Calculated properties

According to DFT (PBEsol), monoclinic ordered Zr0.5Ti0.5O2 (C2/m, no. 12) (-0.75% isotropic strain within the (010) plane) (remark: without LO-TO splitting) has a highest Γ-point phonon frequency of 854 1/cm. Measurements on unstrained Zr0.5Ti0.5O2 (alloy, Pbcn) find a highest zone-centre phonon of 799 cm⁻¹ (Raman spectroscopy).

According to r2SCAN meta-GGA, tetragonal InAuSb2 (P-4m2, no. 115) (remark: without LO-TO splitting) has a highest Γ-point phonon frequency of 163 1/cm.

At the DFT-LDA level, FeOCl-type titanium nitride bromide (-0.75% isotropic strain within the (001) plane) (remark: without LO-TO splitting) shows a highest Γ-point phonon frequency of 692 1/cm.

According to BLYP, rhombohedral SrZrN2 (R-3m, no. 166) (-2.4% isotropic strain within the (0001) plane) (remark: without LO-TO splitting) has a highest Γ-point phonon frequency of 594 1/cm.

According to SevenNet-0 (machine-learned potential), rhombohedral germanium monotelluride (remark: without LO-TO splitting) has a highest Γ-point phonon frequency of 130 1/cm. In the lab, it shows a highest zone-centre phonon of 122 cm⁻¹ (rhombohedral, A1 mode, Raman).

At the Stillinger-Weber (force field) level, trigonal ordered Hg0.5Zn0.5S0.5Se0.5 (P3m1, no. 156) (+1.6% isotropic strain within the (0001) plane) (remark: without LO-TO splitting) shows a highest Γ-point phonon frequency of 413 1/cm.

According to DFT (PBE), beta-cristobalite silicon dioxide (I-42d, no. 122) (+0.5% isotropic strain within the (001) plane) (remark: without LO-TO splitting) has a highest Γ-point phonon frequency of 1105 1/cm. Measurements on unstrained SiO2 (P42/mnm) find a highest zone-centre phonon of 966.2 cm⁻¹ (Raman).

According to DFT (PBE), AlBN2 (P3m1) (-4.5% biaxial strain in the (0001) plane, other dimensions held) (remark: without LO-TO splitting) has a highest Γ-point phonon frequency of 1189 1/cm.

At the DFT (PBEsol) level, tetragonal ordered Na2S0.5Se0.5 (P4/mmm, no. 123) (+1% isotropic strain within the (001) plane) (remark: without LO-TO splitting) shows a highest Γ-point phonon frequency of 238 1/cm.

According to DFT (PBEsol), trigonal In3PAsSb (P3m1, no. 156) (remark: without LO-TO splitting) has a highest Γ-point phonon frequency of 293 1/cm.

According to PET-OMat-S+D3(BJ) (machine-learned potential), In3GaSe2S2 (P3m1) (remark: without LO-TO splitting) has a highest Γ-point phonon frequency of 281 1/cm.

According to RPBE, K2CuBiBr6 (Fm-3m) (at 4 GPa) (remark: without LO-TO splitting) has a highest Γ-point phonon frequency of 209 1/cm.

According to MACE-MPA-0+D3(BJ) (machine-learned potential), monoclinic PbSiI6 (C2, no. 5) (remark: without LO-TO splitting) has a highest Γ-point phonon frequency of 271 1/cm.

According to DFT (PBEsol), orthorhombic MgPbS2 (Pmmn, no. 59) (uniaxial [100] strain of +2%, laterally clamped) (remark: without LO-TO splitting) has a highest Γ-point phonon frequency of 263 1/cm.

According to PET-OMat-S (machine-learned potential), cubic Laves phase CaRh2 (under 2.5 GPa) (remark: without LO-TO splitting) has a highest Γ-point phonon frequency of 262 1/cm.

At the MACE-MPA-0 (machine-learned potential) level, orthorhombic TiNbSe4 (Cmmm, no. 65) (remark: without LO-TO splitting) shows a highest Γ-point phonon frequency of 245 1/cm.

According to r2SCAN meta-GGA, trigonal ordered Cd0.25Hg0.25Zn0.5S (P3m1, no. 156) (+2% isotropic strain within the (10-10) plane) (remark: without LO-TO splitting) has a highest Γ-point phonon frequency of 325 1/cm.

According to SevenNet-l3i5 (machine-learned potential), tetragonal TiYAl2O6 (P4/mmm, no. 123) (remark: without LO-TO splitting) has a highest Γ-point phonon frequency of 834 1/cm.

According to r2SCAN meta-GGA, a sheet of BP (remark: without LO-TO splitting) has a highest Γ-point phonon frequency of 978 1/cm.

At the DFT (PBE) level, wurtzite H4NF (remark: without LO-TO splitting) shows a highest Γ-point phonon frequency of 3084 1/cm. As measured, it has a highest zone-centre phonon of 2876 cm⁻¹ (powder, Raman spectroscopy).

At the DFT (PBE) level, cubic ordered Ge0.125Si0.875 (P-43m, no. 215) (remark: without LO-TO splitting) shows a highest Γ-point phonon frequency of 490 1/cm.

According to PET-OMAD-S+D3(BJ) (machine-learned potential), monoclinic LiAlCl2Br2 (Cm, no. 8) (remark: without LO-TO splitting) has a highest Γ-point phonon frequency of 418 1/cm.

According to PBE+D3(BJ), trigonal sulphur (P3221, no. 154) (remark: without LO-TO splitting) has a highest Γ-point phonon frequency of 464 1/cm. In the lab, S (Fddd) shows a highest zone-centre phonon of 476.8 cm⁻¹ (vibrational spectroscopy below 20 K).

According to MACE-MPA-0 (machine-learned potential), hexagonal ordered InGa0.5Al0.5O3 (P-6m2, no. 187) (remark: without LO-TO splitting) has a highest Γ-point phonon frequency of 685 1/cm.